| compound | symmetry | case | expt. | theory | remark | highest optical phonon frequency at Γ [1/cm] |
|---|---|---|---|---|---|---|
| cubic BAs | - | uniaxially strained by -1.5% along [001] | unstrained BAs (zinc blende, F-43m): highest zone-centre phonon = 698 cm⁻¹ (single crystal, 294 K, Raman spectroscopy) | GFN1-xTB (tight binding) | without LO-TO splitting | 710 |
| BeAg2TiSe4 | I-4 | - | - | r2SCAN | without LO-TO splitting | 438 |
| tetragonal SnZn3Te4 | I-42m, #121 | - | - | r2SCAN | without LO-TO splitting | 178 |
| HfSSe | Pnma | - | - | PBEsol | without LO-TO splitting | 307 |
| CuC2N2Te2 | P-1 | - | - | r2SCAN+D3(BJ) | without LO-TO splitting | 2170 |
| cubic In2Au | Fm-3m, #225 | - | - | HSE06 | without LO-TO splitting | 117 |
| trigonal Zr2CN4 | P-3m1, #164 | - | - | BEEF-vdW | without LO-TO splitting | 2083 |
| tetragonal AlGa2ZnBa | I-4m2, #119 | uniaxially strained by -2% along [001] | - | HSE06 | without LO-TO splitting | 254 |
| monoclinic BiSn6Au3Sb2 | C2/m, #12 | uniaxially strained by +0.75% along [001] | - | PBEsol | without LO-TO splitting | 130 |
| Sr4SbPBr2 | I-4m2 | at 2 GPa | - | PBEsol | without LO-TO splitting | 258 |
| orthorhombic MgCaO2 | Pmmn, #59 | (001)-plane biaxial strain: +0.8% | - | r2SCAN | without LO-TO splitting | 542 |
| NaYPoTe | R-3m | - | - | PET-MAD-S 1.6+D3(BJ) (machine-learned potential) | without LO-TO splitting | 190 |
| tetragonal ScSbO4 | I4_1/a, #88 | - | - | r2SCAN+D3(BJ) | without LO-TO splitting | 761 |
| rhombohedral CoSrF6 | R-3m, #166 | uniaxial strain ∥ [1-100]: +2.25%, transverse dimensions constant | - | PET-OMat-S (machine-learned potential) | without LO-TO splitting | 575 |
| cubic VInO4 | F-43m, #216 | - | VInO4 (Cmcm): highest zone-centre phonon = 918 cm⁻¹ (Raman) | r2SCAN | without LO-TO splitting | 1002 |
| tetragonal GaScBa | P4/nmm, #129 | - | - | HSE06 | without LO-TO splitting | 200 |
| tetragonal CrWZr4 | P4/mmm, #123 | lattice fixed to that of Ta4WCr | - | HSE06 | doubtful; without LO-TO splitting | 263 |
| Sc3Ni2Zn | P4/mmm | - | - | MACE-MPA-0 (machine-learned potential) | without LO-TO splitting | 205 |
| tetragonal AlAuS2 | I-42d, #122 | - | - | r2SCAN | without LO-TO splitting | 445 |
| alpha-GeTe | R3m, #160 | +0.75% [0001]/[1-100] shear strain | unstrained GeTe (rhombohedral, R3m): highest zone-centre phonon = 123 cm⁻¹ (A1 mode, Raman) | optB88-vdW | doubtful: the differences between the cells may be largely numerical noise or rounding; without LO-TO splitting | 148 |
| trigonal NiSrTeO6 | P312, #149 | - | - | PBEsol | without LO-TO splitting | 680 |
| CaPtNiGa2 | I-4m2 | - | - | HSE06 | without LO-TO splitting | 239 |
| cubic CuNi4Sc | F-43m, #216 | at p = 6 GPa | - | HISS | without LO-TO splitting | 423 |
| LiBa2AgP2 | P-6m2 | - | - | PET-MAD-S 1.6 (machine-learned potential) | without LO-TO splitting | 355 |